First-principles data

tetragonal Al5NiPtRu3 in P4mm, no. 99
functional: OFR2
ΔE_f: -0.76 eV atom⁻¹

trigonal SnGeSe3 in P-31m, no. 162
functional: r2SCAN+rVV10
length of lattice vector a: 6.679 Å
lattice parameter c: 6.710 Å
crystal density: 5.487 g/cm^3
average distance from each atom to its closest neighbor: 2.469 Å

ZrCuAl in Imma, -3% uniaxial strain along [010]
functional: DFT (PBEsol)
density of electronic states g(E) within roughly 0.2 eV on either side of the Fermi level: 1.156 states/eV per atom
E(ε) − E(0): 10.09 meV per atom
tension-positive uniaxial stress: -6.913 GPa

orthorhombic U2KS6 in Immm, no. 71
functional: PBEsol+SOC
remark: doubtful
total magnetic moment per atom: 0.26 μ_B/atom

cubic Mo2WNb in Fm-3m, no. 225, at the lattice parameters of NbWCr2
functional: r2SCAN meta-GGA
remark: doubtful
Fermi velocity averaged over the Fermi surface: 7.514 10⁵ m/s

orthorhombic CuW4MoTa6 in Imm2, no. 44
functional: DFT (PBEsol)
mean atomic volume: 16.3 Å³ per atom

Ti2TaNbCu2Al10 in I4/mmm
functional: DFT (PBEsol)
stiffness matrix element C33: 193.8 GPa
stiffness matrix element C44: 78.92 GPa
Voigt-Reuss-Hill Poisson ratio ν_VRH: 0.249
polycrystalline longitudinal sound velocity: 6.495 km s⁻¹
transverse elastic wave velocity in the polycrystal: 3.754 km s⁻¹
Debye temperature from elastic wave velocities: 499.5 K

monoclinic AlIn3P2Sb2 in C2, no. 5
functional: r2SCAN meta-GGA
electron effective mass m*: 0.06 m_e

Sn2HgBi2 in I4/mmm
functional: r2SCAN meta-GGA
mean atomic volume: 36.3 Å³ per atom

trigonal GaYN2 in P-3m1, no. 164
functional: r2SCAN meta-GGA
absorption edge at α = 10 μm⁻¹: 2.072 eV
reflectance (589 nm): 28.75 %
refractive index at 589 nm: 3.231
k (589 nm): 0.487
refractive index at 193 nm: 2.382
k (193 nm): 1.517

monoclinic TeAsBr in P21/m, no. 11
functional: r2SCAN+D3(BJ)
theoretical minimum direct band gap: 0.819 eV

cubic ZnCuPtSc in F-43m, no. 216
functional: PET-OMat-S (machine-learned potential)
G_H: 16.53 GPa
Young's modulus E in the Hill approximation: 47.48 GPa
stiffness matrix element C11: 128.5 GPa
stiffness matrix element C12: 120.4 GPa
stiffness matrix element C44: 37.84 GPa
Voigt-Reuss-Hill Poisson ratio ν_VRH: 0.436

orthorhombic NbTaN2 in Imm2, no. 44, -1% (001) biaxial strain
functional: HSE06@PBE
theoretical minimum direct band gap: 1.336 eV

tetragonal Ag2LiSbSe4 in I-4, no. 82
functional: PET-MAD-S 1.6 (machine-learned potential)
mean atomic volume: 26.6 Å³ per atom

tetragonal AlSc2CSn in P4/mmm, no. 123
functional: PET-OMAD-S (machine-learned potential)
stiffness matrix element C44: 78.32 GPa
Voigt-Reuss-Hill Poisson ratio ν_VRH: 0.226
polycrystalline longitudinal sound velocity: 6.320 km s⁻¹
transverse elastic wave velocity in the polycrystal: 3.760 km s⁻¹
Debye temperature from elastic wave velocities: 485.5 K

orthorhombic Cd3MgS3Se in Pmmm, no. 47
functional: DFT (PBEsol)
density of electronic states g(E) within roughly 0.2 eV on either side of the Fermi level: 0.098 states/eV per atom

tetragonal V2CrCN2 in I4/mmm, no. 139, at the lattice parameters of CrNb2CN2
functional: v2-sregTM
remark: doubtful
theoretical energy gap: 0.00 eV

AgBi2Sb in Pmmm
functional: r2SCAN meta-GGA
density of electronic states g(E) within roughly 0.2 eV on either side of the Fermi level: 0.441 states/eV per atom

monoclinic WNiO4
functional: MS0
remark: not the ground state
maximum site-projected spin moment: 1.697 μ_B
measured: ordered moment = 2.25 μB (single crystal, for Ni, single-crystal neutron diffraction)

monoclinic Cs2SiS3 in C2/m, no. 12, uniaxial strain ∥ [100]: +3%
functional: EV93
electron effective mass m*: 1.46 m_e

cubic Zn4AuY in F-43m, no. 216
functional: r2SCAN meta-GGA
mean atomic volume: 17.0 Å³ per atom

tetragonal PICl6 in P-421m, no. 113, at a pressure of 2 GPa
functional: SevenNet-l3i5+D3(BJ) (machine-learned potential)
mean atomic volume: 26.4 Å³ per atom

tetragonal NbAlSr2O6 in P4/mmm, no. 123, uniaxial strain ∥ [001]: +1%
functional: HLE17
theoretical energy gap: 0.73 eV

tetragonal Cu2Pt3Fe in P4/mmm, no. 123
functional: WC
density of electronic states g(E) within roughly 0.2 eV on either side of the Fermi level: 0.544 states/eV per atom
spin polarization near the Fermi level: -45.33 %
maximum site-projected spin moment: 3.190 μ_B

ZnCdSe4 in P21/c, +2.25% shear strain between [001] and [010]
functional: CHGNet 0.3.0+D3(BJ) (machine-learned potential)
E(ε) − E(0): 0.233 meV per atom
shearing stress (τ): 0.124 GPa

tetragonal CaRb2F2I2 in I4/mmm, no. 139
functional: AK13
⟨ε_∞⟩: 2.566
polarization-averaged long-wavelength refractive index: 1.602
n_e − n_o: 0.031

rhombohedral Zn3Hg3CdSe7 in R3m, no. 160
functional: DFT (PBEsol)
theoretical energy gap: 0.00 eV

monoclinic GaRuO4 in P21/c, no. 14
functional: LAK
total magnetic moment per atom: 0.49 μ_B/atom

tetragonal Pt2CaAs in I-42d, no. 122, at the lattice parameters of BaPt2As
functional: DFT-LDA
density of electronic states g(E) within roughly 0.2 eV on either side of the Fermi level: 0.404 states/eV per atom

hexagonal NpCl3 in P63/m, no. 176, uniaxial strain ∥ [0001]: +1.5%
functional: AM05+U
total magnetic moment per atom: 1.00 μ_B/atom

monoclinic SnReTeS2Se in Cm, no. 8, -1.5% (010) biaxial strain
functional: r2SCAN meta-GGA
mean atomic volume: 24.2 Å³ per atom

Rb6O2ClBr in Cmmm
functional: r2SCAN meta-GGA
G_H: 8.73 GPa
Young's modulus E in the Hill approximation: 22.71 GPa
Voigt-Reuss-Hill Poisson ratio ν_VRH: 0.300
polycrystalline longitudinal sound velocity: 2.987 km s⁻¹
transverse elastic wave velocity in the polycrystal: 1.596 km s⁻¹